As measured, WS2 (single layer, P63/mmc) has a hole mass of 0.4 m_e (monolayer, film, 110 K, ARPES). rVV10 predicts that 2H-WS2 (space group P63/mmc) (-1.5% uniaxial strain along [11-20]) has a hole effective mass (harmonic mean over directions) of 0.701 mₑ, a strain energy of 2.949 meV/atom and a longitudinal stress in uniaxial tension (+) or compression (−) of -3.381 GPa.
DFT (PBE) predicts that paraelectric LiNbO3 has a hole effective mass (harmonic mean over directions) of 1.905 mₑ.
r2SCAN meta-GGA gives PbCaZr2O6 (space group I-42m) a hole effective mass (harmonic mean over directions) of 1.312 mₑ.
r2SCAN meta-GGA predicts that MgZn2O3 (space group P3m1) (under 4 GPa) has a hole effective mass (harmonic mean over directions) of 0.746 mₑ.
r2SCAN meta-GGA gives H2Mg2SiO5 (space group Imm2) ((001) in-plane biaxial strain of +2%, no out-of-plane cell relaxation) (remark: doubtful) a hole effective mass (harmonic mean over directions) of 6.291 mₑ.
GLLB-SC gives ordered ZnSn0.5Ge0.5N2 (space group Pc) ((010) biaxial strain, ε = -1.5%) a hole effective mass (harmonic mean over directions) of 0.383 mₑ.
DFT (PBEsol) predicts that O3-NaCoO2 (under uniaxial strain of +1% in the [1-100] direction) (remark: doubtful) has a hole effective mass (harmonic mean over directions) of 4.383 mₑ.
r2SCAN+D3(BJ)-ATM predicts that Al7P6As (space group Cm) has a hole effective mass (harmonic mean over directions) of 0.359 mₑ.
DFT (PBE) predicts that Ca2BiNbO6 (space group Pmm2) (remark: doubtful) has a hole effective mass (harmonic mean over directions) of 1.123 mₑ.
DFT-LDA predicts that ordered GeZr0.5Ti0.5O3 (space group P4/mmm) has a hole effective mass (harmonic mean over directions) of 1.502 mₑ.
DFT (PBEsol) gives NaCuCl2 (space group R-3m) (remark: doubtful) a hole effective mass (harmonic mean over directions) of 2.014 mₑ.
Experiment gives unstrained TiO2 (anatase, I41/amd) a hole mass of 0.8 m_e. DFT (PBEsol) predicts that TiO2 (space group P42/nmc) (in the unit cell of HfO2) (remark: doubtful: two programs disagree under PBEsol) has a hole effective mass (harmonic mean over directions) of 1.271 mₑ.
r2SCAN meta-GGA gives Sr2HfPbO6 (space group P4/m) a hole effective mass (harmonic mean over directions) of 1.349 mₑ.
DFT (PBEsol) gives an ultrathin sheet of MoSe2 (in the unit cell of MoS2) a hole effective mass (harmonic mean over directions) of 0.784 mₑ.
PBEsol+D3 gives InGa2Al3P6 (space group Cm) (under uniaxial strain of +0.8% in the [001] direction) a hole effective mass (harmonic mean over directions) of 0.281 mₑ.
DFT-LDA predicts that LaScO3 (space group R-3c) (under 6 GPa) has a hole effective mass (harmonic mean over directions) of 0.800 mₑ.